| crystal | space group | case | functional | remark | result | expt. |
|---|---|---|---|---|---|---|
| BiSbSe2Te | P2/m | P on the Se site (next to 1 Bi and 2 Sb), 12.5% P | PBE+D3(BJ) | - | lattice parameter a 7.157 Å; cell parameter along the b axis 4.102 Å; cell parameter along the c axis 9.886 Å; average nearest-neighbor distance at the 3-coordinate dopant site 2.703 Å; volumetric strain based on volume per atom -2.805 % | - |
| Ge3Sn | P21/m | (010) surface, 6.2 Å film, hydrogen-capped | PBEsol | - | calculated bandgap energy 1.68 eV | - |
| lithium aluminum sulfide LiAlS2 | R3m | (11-20) surface plane, 11.3 Å film | PBEsol | - | calculated bandgap energy 2.16 eV | - |
| t-HfO2(100) surface | - | 9.0 Å film | PBE | - | CBM depth below vacuum 1.95 eV | HfO2 (phase not stated): electron affinity = 2.7 eV |
| Ru-Pt compound Ru2Pt | R32 | - | revTPSS | - | average DOS within approximately ±0.4 eV of the Fermi level 1.118 states/eV per atom | - |
| orthorhombic GeS | Pnma | nanosheet, 2 layers | HSE06 | - | calculated minimum vertical band gap 2.300 eV | bulk GeS (Pnma): smallest direct gap = 1.6 eV (single crystal, room-temperature absorption) |
| NbWTe4 | P-6m2 | neutral Nb interstitial, 24-atom cell, from the pure elements | LDA | doubtful: it includes the strain energy of another functional's geometry | ΔEf 1.09 eV | - |
| gold aluminum telluride AuAlTe2 | P3m1 | (11-20) surface plane, 6.6 Å film | PBEsol | - | average distance from each atom to its closest neighbor 2.646 Å; film thickness (nucleus to nucleus) 5.313 Å; min. internuclear distance 2.588 Å | - |
| HfTiCN(11-20) surface | R-3m | 4.7 Å film | PBEsol | - | work function 3.58 eV | - |
| Ge3Si7 | Cm | Sb on the Ge site (site 1 of 3), 1 in 9 | PBE | - | substitution energy 0.93 eV | - |
| gallium aluminum nitride Ga2AlN3 | P6_3mc | neutral N vacancy (next to 4 Ga), 48-atom cell | HSEsol | - | calculated maximum gap around the Fermi energy 2.196 eV; calculated energy gap between occupied and unoccupied states 0.000 eV | Ga2AlN3 (alloy, P63mc): band gap = 4.09 eV (film, photoluminescence peak) |
| t-ZrO2 | - | neutral Zr vacancy, 48-atom cell | PBEsol | - | net spin magnetic moment per cell 4 μ_B; largest on-site spin moment 0.571 μ_B | - |
| Pb2SnTiO6 | R3m | In substituting for Pb (site 2 of 2), 1 in 6 | r2SCAN | - | lattice parameter a 5.688 Å; cell parameter along the c axis 14.04 Å; average nearest-neighbor distance at the 3-coordinate dopant site 2.268 Å; volumetric strain based on volume per atom 0.189 % | - |
| indium aluminum phosphide InAlP2 | P-4m2 | Ge on the Al site, 1 in 8 | r2SCAN | doubtful | net spin magnetic moment per cell 0.179 μ_B; largest on-site spin moment 0.022 μ_B | - |
| Ge5Si(100) surface | Imm2 | 6.1 Å film, hydrogen-capped | PBE0@PBE | - | calculated bandgap energy 2.66 eV | - |
| Co-Al compound CoAl3 | P4/mmm | - | PBEsol | - | average DOS within approximately ±0.4 eV of the Fermi level 0.475 states/eV per atom | - |
| titanium niobium silicide TiNbSi4 | F222 | - | PBEsol | without LO-TO splitting | highest Γ-point phonon frequency 429 cm-1 | - |
| Fe4Co | I4/m | - | LDA | - | net magnetization 2.36 μ_B/atom | - |
| Zr2Hf4CN5 | Cm | - | r2SCAN | - | E_form -1.88 eV per atom | - |
| δ′-NbN | P6_3/mmc | - | PBE | - | E_form -1.14 eV per atom | NbN (phase not stated): formation enthalpy = -56.2 kcal/mol, or -1.22 eV/atom (298 K) |
| InScNBi | P3m1 | (11-20) surface, 3.6 Å film | PW91 | doubtful: the cells may differ in a second way, such as a distortion that only some of them made, so their differences needn't come from the stated change | work function 3.83 eV | - |
| manganese aluminum germanide MnAlGe | - | (100) surface slab, about 10 Å thick, with Fe for the outermost Mn | vdW-DF2 | - | net magnetization 0.68 μ_B/atom | - |
| Ta3Nb2C5 | R-3m | Hf substituting for Ta (site 1 of 2), 11.1% Hf | PBE | - | lattice parameter a 3.174 Å; cell parameter along the c axis 38.89 Å; average nearest-neighbor distance at the 6-coordinate dopant site 2.270 Å; volumetric strain based on volume per atom 0.672 % | - |
| NbTaAsP(100) surface | Imm2 | 5.0 Å film | PET-OMat-S (machine-learned potential) | - | surface energy σ 2.32 J/m2 | - |